rev-vdW-DF2 gives rhombohedral ordered LiCl0.75Br0.25 (R-3m, no. 166) (at 4 GPa) a calculated energy gap of 5.4 eV.
PBE+D3(BJ) predicts that 1T-HfSe2 (at 4 GPa) has a calculated energy gap of 0.0 eV. In the lab, HfSe2 (P-3m1) at ambient pressure shows a band gap of 1.1 eV.
PBEsol predicts that LiW2O6 (Fm-3m) has a calculated energy gap of 0.0 eV.
GW (G0W0@PBE) predicts that tetragonal ordered Al0.5Ga0.5As (P-4m2, no. 115) has a calculated energy gap of 1.8 eV.
HSE06@PBE predicts that ZrSnS4 (P3m1) has a calculated energy gap of 1.9 eV.
optB88-vdW gives cubic Al1 N1 (Fm-3m, no. 225) a calculated energy gap of 4.6 eV. In experiments on Al1 N1 (wurtzite, P63mc), the band gap is 6.23 eV (direct).
PBE+U predicts that cubic perovskite RbMnF3 (Pm-3m, no. 221) (on the lattice of KMnF3) has a calculated energy gap of 4.6 eV.
HSE06@PBE predicts that monoclinic As3 I1 Zn2 (C2/c, no. 15) (-1.5% uniaxial strain along [010]) has a calculated energy gap of 1.6 eV.
PW91 gives trigonal As1 Cd2 Cl1 (P3m1, no. 156) (+2% uniaxial strain along [0001], other dimensions held) a calculated energy gap of 0.0 eV.
HSE06@PBE gives trigonal Bi1 In2 O6 Y1 (P-3m1, no. 164) (+4.5% biaxial strain in the (0001) plane) a calculated energy gap of 2.7 eV.
HSE06@PBE predicts that rhombohedral Ca1 Cl2 (R-3m, no. 166) has a calculated energy gap of 6.9 eV. Measurements on Ca1 Cl2 (Pnnm) find a band gap of 10.5 eV (single crystal, XPS and quantum yield).
PBE predicts that monoclinic Ag1 Au1 In4 Sn4 (C2, no. 5) has a calculated energy gap of 0.0 eV.
HSEsol predicts that hexagonal Ca1 Ge1 Mg1 Se3 (P-6, no. 174) has a calculated energy gap of 0.0 eV.
HSEsol gives Sc2O2Se (I4/mmm) a calculated energy gap of 1.9 eV.
PBEsol0 gives beta-Ge3N4 (P6_3/m, no. 176) (+1.5% uniaxial strain along [0001]) a calculated energy gap of 4.1 eV.
PBE+D3(BJ) predicts that monoclinic ordered GaP0.625As0.375 (Pm, no. 6) has a calculated energy gap of 1.1 eV.
rev-vdW-DF2 predicts that trigonal Hf1 S3 Se1 W1 (P3m1, no. 156) has a calculated energy gap of 0.0 eV.
PBE predicts that trigonal Mg1 O6 Zn5 (P3m1, no. 156) has a calculated energy gap of 1.1 eV.
PBE predicts that cubic BaTiO3 has a calculated energy gap of 1.9 eV. Experimentally, it has a band gap of 3.41 eV (thermal gap from high-temperature equilibrium conductivity (above 600 C), conductivity minimum vs PO2).
HSE06@PBE predicts that cubic perovskite CaSnO3 has a calculated energy gap of 3.9 eV. Experimentally, CaSnO3 (perovskite, Pnma) has an optical gap of 4.44 eV.
HSE06+D3(BJ) predicts that tetragonal ordered AuCl0.5Br0.5 (P4/mmm, no. 123) has a calculated energy gap of 0.0 eV.
r2SCAN gives CuAu-ordered InGaSb2 (P-4m2) (remark: doubtful: so small a gap may close between the k-points) a calculated energy gap of 0.1 eV. In experiments on Ga0.5In0.5Sb (alloy, F-43m), the band gap is 0.34 eV.
LDA predicts that rhombohedral Cd2 I1 P1 (R3m, no. 160) (+3% uniaxial strain along [1-100], other dimensions held) has a calculated energy gap of 0.0 eV.
HSE06@PBE gives trigonal Al2 As3 Ga1 (P3m1, no. 156) (-0.8% uniaxial strain along [1-100]) a calculated energy gap of 1.9 eV.
HSE06 gives tetragonal Ba2 O1 Pb1 Sr1 (P4/mmm, no. 123) (+1.2% biaxial strain in the (001) plane) a calculated energy gap of 0.2 eV.
HSE06 predicts that monoclinic ordered Cd0.75Zn0.25O (C2/m, no. 12) has a calculated energy gap of 1.0 eV. Experiment gives Cd0.75Zn0.25O (alloy, Fm-3m) an optical gap of 2.8 eV.
PBEsol gives cubic Laves phase MgZn2 (started as Fd-3m) a calculated energy gap of 0.0 eV. As measured, MgZn2 (P63/mmc) has a band gap of 0 eV (metallic, no gap).
PBE predicts that monoclinic Ag3 Cl4 Li1 (C2/m, no. 12) (+1.5% biaxial strain in the (001) plane) has a calculated energy gap of 1.4 eV.
WC predicts that tetragonal Ba1 Hf2 O6 Sr1 (P4/mmm, no. 123) has a calculated energy gap of 3.5 eV.
HSE06@PBE gives a sheet of BiSbTe3 (+3% biaxial strain in its plane) a calculated energy gap of 0.9 eV.
HSE06@PBE gives a sheet of HgSbSeS2 a calculated energy gap of 1.9 eV.
PBEsol predicts that tetragonal Ir1 Zr2 (I4/mcm, no. 140) (+1% biaxial strain in the (001) plane) has a calculated energy gap of 0.0 eV. Experimentally, unstrained Ir1 Zr2 (I4/mcm) has a band gap of 0 eV (a metal, no gap).